Crystal, Space group, Case, Theory, Remark, Result, lab value
hexagonal hafnium disulfide (HfS2), P6_3/mmc, -, vdW-DF2, -, computed smallest direct gap 1.070 eV, -
trigonal Zn4SSeTe2, P3m1, -, Stillinger-Weber (force field), without LO-TO splitting, top optical phonon 414 cm-1, -
rhombohedral YCdInO4, R3m, -, SevenNet-0 (machine-learned potential), -, volume 16 Å³/atom, -
α-tungsten(VI) oxide, P4/nmm, -, PBEsol, -, lowest optical phonon at the zone centre (negative if imaginary) -157.1 cm⁻¹, -
rock-salt calcium telluride, -, -, GW (G0W0@PBE), -, computed smallest direct gap 4.009 eV, -
Y4O4SeTe, C2/m, -, MACE-MPA-0 (machine-learned potential), doubtful: it includes the strain energy of another functional's geometry, energy of formation -3.1 eV/atom, -
tetragonal MnFeNi6, P4/mmm, under 2.5 GPa, PBEsol, -, net moment 1.2 μB/atom, -
SnGe2Se2Te, P-3m1, -, SevenNet-l3i5 (machine-learned potential), -, shear modulus (Hill average) 29.46 GPa; Young's modulus (Hill average) 74.09 GPa; elastic constant C11 87.29 GPa; elastic constant C12 26.46 GPa; elastic constant C13 38.65 GPa; elastic constant C33 76.24 GPa, -
trigonal Ga5AlAs6, P3m1, -, r2SCAN, -, elastic constant C33 156.1 GPa; elastic constant C44 42.22 GPa; Poisson's ratio (Hill average) 0.235; Vickers hardness (empirical estimate) 7.158 GPa; longitudinal speed of sound in a polycrystal 5.227 km/s; transverse speed of sound in a polycrystal 3.076 km/s, -
orthorhombic MgPdMnO4, Imma, -, PBE+U, -, energy of formation -1.9 eV/atom, -
orthorhombic PdNiGe2, Pmn2_1, -, PET-OMAD-S (machine-learned potential), -, volume 15 Å³/atom, -
chalcopyrite MgSnAs2, I-42d, -, PW91, -, mean electron mass 0.04 m_e, -
trigonal PtMoTe4, P-3m1, -, optB88-vdW, doubtful, density of states within about 0.2 eV of the Fermi level 0.568 states/eV per atom, -
orthorhombic IrNiSi2, Pmn2_1, -, r2SCAN, -, energy of formation -0.6 eV/atom, -
orthorhombic YSc5N6, Pmmm, under biaxial strain of -0.8% in the (001) plane, r2SCAN, -, lattice constant a 3.206 Å; lattice constant b 4.554 Å; lattice constant c 9.758 Å; density 4.635 g/cm³; mean distance to the nearest neighbour 2.252 Å; shortest distance from Y to its first shell of neighbours 2.277 Å, -
ilmenite-type cobalt metastannate, -, lattice fixed to that of MnSnO3, PBEsol+U, -, largest spin moment on one atom 2.701 μB, -
tetragonal RuNiGe2, P4/mmm, under biaxial strain of +3% in the (001) plane, SevenNet-0 (machine-learned potential), without LO-TO splitting, top optical phonon 201 cm-1, -
alpha-NbPd3, -, -, r2SCAN, -, volume 15 Å³/atom, volume = 14.90 Å³/atom (diffraction)
orthorhombic In3Na5O4, Cmmm, under 5 GPa, PBE, -, volume 16 Å³/atom, -
RbVCl3, P63/mmc, +1.5% biaxial strain in the (0001) plane, PBEsol, -, net moment 0.6 μB/atom, -
L12 Fe3Ge, -, uniaxial strain ∥ [110]: -1%, PBE, -, density of states within about 0.2 eV of the Fermi level 0.712 states/eV per atom; mean Fermi velocity 2.470 10⁵ m/s; spin polarisation near the Fermi level -62.92 %; largest spin moment on one atom 2.148 μB, "unstrained Fe3Ge (Pm-3m): ordered moment = 2.2 μB (for Fe, magnetization and Mossbauer spectroscopy)"
tetragonal Sr2TiSnO6, I4/m, uniaxial strain ∥ [100]: -1.6%, PBEsol, without LO-TO splitting, top optical phonon 791 cm-1, -
orthorhombic NiCu, Pmmn, under biaxial strain of -0.75% in the (001) plane, PBE, -, computed band gap 0.0 eV, -
trigonal GaBN2, P3m1, under biaxial strain of -0.8% in the (0001) plane, MACE-MPA-0 (machine-learned potential), -, volume 8 Å³/atom, -
CaIr2, Fd-3m, on the lattice of SrIr2, PBEsol, -, mean distance to the nearest neighbour 2.859 Å; mean distance from the Ca site to its 16 nearest neighbours 3.206 Å, -
NaLaTi2O6, I-42m, -, SevenNet-0 (machine-learned potential), -, lowest optical phonon at the zone centre (negative if imaginary) -104.1 cm⁻¹, -
tetragonal Ca2CrO2Cl2, I4/mmm, -, PBE, not the ground state, volume 17 Å³/atom, -
rhombohedral BiRuLa2O6, R3, -, vdW-DF-C09, doubtful: it relaxed to a cell whose proportions differ from the given one's by over 8%, net moment 0.1 μB/atom, -
rhombohedral Ga6AlP2As5, R3m, uniaxial strain ∥ [0001]: +2%, r2SCAN, -, mean transverse strain -0.333 %, -
trigonal CsTlCl2, P-3m1, -, PBEsol, -, energy of formation -1.5 eV/atom, -
L10 FePt, P4/mmm, -, AM05, -, density of states within about 0.2 eV of the Fermi level 0.645 states/eV per atom; mean Fermi velocity 5.183 10⁵ m/s; spin polarisation near the Fermi level -38.49 %; largest spin moment on one atom 2.837 μB, "ordered moment = 2.8 μB (for Fe, by neutron diffraction, on a bulk sample)"
orthorhombic AuNiAl4, Cccm, -, PET-OMat-S (machine-learned potential), without LO-TO splitting, top optical phonon 344 cm-1, -